DFT results

Compound, Space group, Case, Method, Remark, Result, observed
B2 iron monosilicide, -, +1% biaxial strain in the (001) plane, r²SCAN, -, computed band gap E_g 0.00 eV, "unstrained FeSi (B20, P213): band gap 0.06 eV (approximate value)"
magnesium copper gallium selenide (Mg₂CuGaSe₄), "I4̄2m, No. 121", +2.4% uniaxial strain along [110], r²SCAN, -, lowest optical phonon frequency at Γ (imaginary shown as negative) 66.05 cm^-1; mean electronic dielectric constant ε_∞ 6.148; long-wavelength index of refraction (isotropic average) 2.479, -
yttrium scandium vanadium oxide (YScV₂O₈), "I4̄, No. 82", -0.75% biaxial strain in the (001) plane, PBEsol, without LO-TO splitting, highest-frequency Γ mode without LO–TO splitting 833 cm^-1, -
V-Zn compound VZn₃, "Pm3̄m, No. 221", -, HSE06, -, density of electronic states g(E) within roughly 0.2 eV on either side of the Fermi level 0.396 states/eV per atom; average Fermi velocity 4.594 10⁵ m/s, -
NbMo5Pt2, P-4m2, -, PET-OMat-S (machine-learned potential), -, elastic stiffness c44 52.14 GPa; Poisson's ratio (Voigt–Reuss–Hill average) 0.357; aggregate compressional wave velocity V_P 5.211 km s⁻¹; v_t (polycrystal) 2.454 km s⁻¹; elastic Debye temperature θ_D 326.4 K, -
LiScAgAl, I-4m2, -, r2SCAN-L, -, average volume per atom 16.8 Å³ per atom, -
Ag₂Ga₂S₃Te, "C2, No. 5", +1.5% biaxial strain in the (010) plane, HSE06, without LO-TO splitting, highest-frequency Γ mode without LO–TO splitting 339 cm^-1, -
AuSn2, Pnnm, +1.5% biaxial strain in the (010) plane, PBEsol, -, lowest optical phonon frequency at Γ (imaginary shown as negative) 44.14 cm^-1, -
NaZnCdAlSe₃S, "P1, No. 1", -, PBEsol, -, m_e* 0.16 mₑ, -
ScNi4Au, F-43m, -, HSE06, -, computed band gap E_g 0.00 eV, -
cesium erbium telluride (CsErTe₂), "R3̄m, No. 166", -, HSE06, not the ground state, net magnetic moment μ 0.75 μB/atom, -
Fe-Ni-Al compound Fe₂Ni₂Al, "R3̄m, No. 166", -, PBEsol+DMFT, -, largest screened d-shell local moment in the paramagnetic phase 2.202 μB; largest equal-time local magnetic moment of any d shell 2.531 μB, -
In₅NP₃As, "Imm2, No. 44", -1% uniaxial strain along [100], HSE06, -, computed band gap E_g 0.48 eV, -
tetragonal SrZrO3, I4/mcm, -, r2SCAN+D3(BJ)-ATM, -, average volume per atom 13.8 Å³ per atom, SrZrO3 (Pnma): volume 13.79 Å³/atom (diffraction)
Ir-Pt-Al compound Ir₄PtAl₅, "P4/mmm, No. 123", -, rSCAN, -, density of electronic states g(E) within roughly 0.2 eV on either side of the Fermi level 0.179 states/eV per atom, -
SrAlGaS₂Se₂, "Ama2, No. 40", -, HSE06, -, computed band gap E_g 3.83 eV, -
CsPdO₆Br, "P312, No. 149", -, r²SCAN, without LO-TO splitting, highest-frequency Γ mode without LO–TO splitting 664 cm^-1, -
hafnium cobalt silicide (Hf₄CoSi), "I422, No. 97", -, MACE-MPA-0 (machine-learned potential), -, elastic stiffness c44 64.62 GPa; Poisson's ratio (Voigt–Reuss–Hill average) 0.320; aggregate compressional wave velocity V_P 4.276 km s⁻¹; v_t (polycrystal) 2.201 km s⁻¹; elastic Debye temperature θ_D 278.8 K, -
Lu3Bi2SbO6, C2/m, -, r2SCAN+D3(BJ)-ATM, doubtful, density of electronic states g(E) within roughly 0.4 eV on either side of the Fermi level 0.173 states/eV per atom, -
magnesium aluminum boride (MgAl₂B₆), "P6/mmm, No. 191", -, HSE06, -, density of electronic states g(E) within roughly 0.2 eV on either side of the Fermi level 0.076 states/eV per atom, -
Cd₂Hg₃S₃Se₂, "Imm2, No. 44", +2.4% biaxial strain in the (001) plane, r2SCAN+D3(BJ), -, average volume per atom 26.9 Å³ per atom, -
In₃NAs₂, "P3m1, No. 156", +2% biaxial strain in the (10-10) plane, WC, -, density of electronic states g(E) within roughly 0.2 eV on either side of the Fermi level 0.138 states/eV per atom, -
Sr-Mg-Pt-Al compound SrMgPt₂Al, "I4̄m2, No. 119", -, optPBE-vdW, -, lowest optical phonon frequency at Γ (imaginary shown as negative) 87.55 cm^-1, -
scandium gold nickel boride (ScAu₂NiB), "P4/mmm, No. 123", -, HSEsol, -, density of electronic states g(E) within roughly 0.2 eV on either side of the Fermi level 0.373 states/eV per atom, -